DFT-PBEsol run on orthorhombic perovskite calcium ruthenium trioxide, +1.6% uniaxial strain along [100], other dimensions held finished: calculated band gap = 0.00 eV; vs expt.: unstrained CaRuO3 (Pnma): band gap 0 eV (a metal, no gap)
BLYP run on aluminium telluride (space group R3, no. 146) (remark: doubtful) finished: direction-averaged hole mass mh (harmonic mean) = 0.500 mₑ
SCAN run on gallium aluminum nitride GaAlN2 (space group P3m1, no. 156), P3m1 order with 33% unlike pairs (remark: doubtful: it includes the strain energy of another functional's geometry) finished: relative energy taking the P3m1 atomic ordering with 17% unlike-species pairs as zero = 0.027 meV atom⁻¹
SevenNet-0 (machine-learned potential) run on cementite (iron carbide) (space group Pnma, no. 62), +1% uniaxial strain along [001] finished: volume per atom = 9.5 A^3/atom; vs expt.: unstrained Fe3C (Pnma): volume 9.68 Å³/atom (160 K, diffraction)